DFT results

We ran HSE06 on AlSbO4 [#30] and found that its net magnetic moment is 0.00 μB/atom.
When CaIr2P2 [P3221] is calculated with r²SCAN, the formation energy is -1.03 eV/atom.
When MoSrO2N [#51] is calculated with r²SCAN, the formation energy is -2.14 eV/atom.
In the lab, Pd3P2S8 (P-3m1) shows an optical gap of 2.2 eV (approximate value). We ran HSE06 on Pd3P2S8 [P-3m1] and found that its calculated band gap is 2.73 eV.
We ran r²SCAN on Mg2LaLi [#63] and found that its volume is 25.9 Å³/atom.
When PdRuY2 [#225] is calculated with r²SCAN, the net magnetic moment is 0.00 μB/atom.
We ran r2SCAN+rVV10 on SiAsCl [#58] and found that its density is 3.18 g/cm³, its energy above competing phases is 39 meV/atom and its cohesive energy is 3.71 eV/atom.
Experimentally, Ag3PO4 (P-43n) has a density of 6.37 g/cm³ (cubic, 298 K). When Ag3PO4 [#218] is calculated with r2SCAN+rVV10, the density is 6.49 g/cm³ and the cohesive energy is 4.30 eV/atom.
We ran r2SCAN+rVV10 on Ag2MgTe2 [P-3m1] and found that its formation energy is -0.42 eV/atom.
When AgNaSe [#62] is calculated with r²SCAN, the formation energy is -0.75 eV/atom.
We ran r²SCAN on AlHgF4 [#2] and found that its formation energy is -3.00 eV/atom.
When Dy3Al3O11C [#193] (NM calculation) is calculated with r²SCAN, the formation energy is -3.11 eV/atom.
When PbLaSbO6 [P312] is calculated with HSE06, the formation energy is -1.87 eV/atom.
In the lab, BiSI (Pnma) shows a band gap of 1.63 eV (band-edge photoluminescence peak at room temperature). When BiSI [#59] is calculated with an optimally tuned hybrid with spin-orbit coupling, the calculated band gap is 1.55 eV.
When AuRhS2 [C2/m] is calculated with r²SCAN, the static dielectric constant is 19.0.
When TiGeO4 [#119] is calculated with r²SCAN, the calculated band gap is 2.83 eV.